We ran DFT-PBE on KSnF$_{3}$ in #221 and found that its volume is 20.8 Å³ per atom. Measurements on KSnF3 (P-1) find a volume of 19.00 Å³/atom (293 K, diffraction).
We ran rVV10 on WPtSe$_{4}$ in #10 and found that its volume is 22.6 Å³ per atom.